DFT results

- Rb2PuO2Cl4 (space group C2/m): r²SCAN+rVV10 volume 26 Å³ per atom; vs observed: volume 26.12 Å³/atom (100 K, diffraction)
- AuNb2 (space group P4/nmm, #129): r2SCAN meta-GGA lightness (L*) 80, CIE 1976 a* coordinate 3, CIELAB b* 1, C* (CIELAB color) 3
- ScHf3Ti2 (space group P-62m): r2SCAN meta-GGA distance between the nearest hafnium and titanium atoms 3.03 Å, distance between the nearest scandium and hafnium atoms 3.10 Å
- PtIr5Mg2B2 (space group P4/mbm, #127): r2SCAN meta-GGA unsigned quadrupole coupling constant (QCC) of B 0.479 MHz, maximum boron nuclear quadrupole resonance (NQR) frequency 0.242 MHz
- Zn2Eu3Sb3O14 (space group R-3m, #166): r2SCAN meta-GGA EFG tensor eigenvalue Vzz for Sb -14.7 ×10²¹ V/m², EFG asymmetry parameter η at the Sb site 0.09, unsigned quadrupole coupling constant (QCC) of Sb 193 MHz, maximum antimony nuclear quadrupole resonance (NQR) frequency 57.9 MHz
- Pt2GaSi2 (space group P63/mmc): r2SCAN meta-GGA abs. cross section per particle volume (small sphere in water, 400–700 nm) 17 μm²/μm³, abs. cross section per particle volume (small sphere in water, 700–1350 nm) 6.5 μm²/μm³
- type-II clathrate Na2RbGe17: r2SCAN meta-GGA ε2 at 3 eV excluding the intraband (Drude) term 16, ε2 at 5 eV excluding the intraband (Drude) term 14
- PrPm3Sm2N6 (space group C2/m): r2SCAN meta-GGA distance between the nearest promethium and nitrogen atoms 2.52 Å, distance between the nearest samarium and nitrogen atoms 2.54 Å, distance between the nearest praseodymium and nitrogen atoms 2.58 Å
- Zn6AuTi (space group P4/mmm, #123): r2SCAN meta-GGA avg. Im ε_inter for λ from 800 to 2500 nm 31
- anti-Th3P4-type Bi3Tb4: r²SCAN+rVV10 ΔEf -1.0 eV atom⁻¹
- Cd2PtPuO6 (space group C2/m): HSE06 hybrid DFT theoretical lowest direct bandgap 1.64 eV
- Co5Sc (space group F-43m, #216): r2SCAN meta-GGA volume 13 Å³ per atom
- C30H22Co2N4O10 (space group P-1, #2): r²SCAN+rVV10 band gap pressure coefficient -48.8 meV/GPa, theoretical V(dE_g/dV) 1.01 eV, theoretical direct-gap volume deformation potential aV 0.99 eV, log-log slope of magnetic moment versus volume 0.00, bulk modulus 20.6 GPa
- Rh4Sr3Sb4 (space group I-43m, #217): r2SCAN meta-GGA ε2 at 0.5 eV excluding the intraband (Drude) term 36, ε2 at 0.75 eV excluding the intraband (Drude) term 38, ε2 at 1 eV excluding the intraband (Drude) term 28, ε2 at 1.25 eV excluding the intraband (Drude) term 25, ε2 at 1.5 eV excluding the intraband (Drude) term 20, ε2 at 2 eV excluding the intraband (Drude) term 13
- Zn8AuY3 (space group R3m, #160): r2SCAN meta-GGA width of the energy range where the principal components of Re ε differ in sign 0.00 eV, avg. Im ε_inter for λ from 800 to 2500 nm 57
- Bi3Sr2 (space group Immm, #71): r²SCAN+rVV10 avg. Bader charge (Sr) 1.38 e, avg. Bader charge (Bi) -0.92 e
- CoAgBaF6 (space group P1, #1): r²SCAN+U effective mass of electrons along the crystallographic a axis 36 m₀
- C15H14INO (space group P21, #4): r²SCAN+rVV10 shifted to the HSE06 gap zero-frequency electronic refractive index 1.90, high-frequency dielectric constant 3.59, index of refraction at 589 nm 1.98, double refraction at long wavelengths 0.332, birefringence at a wavelength of 589 nm 0.404, Abbe number Vd 13
- AgBaAs (space group P-6m2, #187): r²SCAN+rVV10 arsenic 4p occupation number per atom 4.6, VBM-referenced center of mass of the occupied As 4p partial DOS -2.38 eV
- half-Heusler PbAuY: r2SCAN meta-GGA 4d-projected local density of states at the Fermi level per eV per yttrium atom 0.070, 5d-projected local density of states at the Fermi level per eV per gold atom 0.004, 6s-projected local density of states at the Fermi level per eV per lead atom 0.00, 6p-projected local density of states at the Fermi level per eV per lead atom 0.020
- Sn2Ag5Sr (space group Immm, #71): r2SCAN meta-GGA reflectivity for light of wavelength 450 nm 46 %, reflectivity for light of wavelength 550 nm 62 %, reflectivity for light of wavelength 633 nm 65 %, reflectivity for light of wavelength 650 nm 65 %
- CoC6O2N6H8 (space group C2/m, #12): r²SCAN+rVV10 unsigned quadrupole coupling constant (QCC) of O 10.5 MHz, maximum oxygen nuclear quadrupole resonance (NQR) frequency 2.90 MHz
- InPt4Ba2Sb3 (space group P-4m2, #115): r2SCAN meta-GGA total DOS at the Fermi energy calculated with SOC 0.52 per eV per atom
- Ba2Sb2O5 (space group Pnma, #62): r2SCAN meta-GGA average electron effective mass 0.69 m₀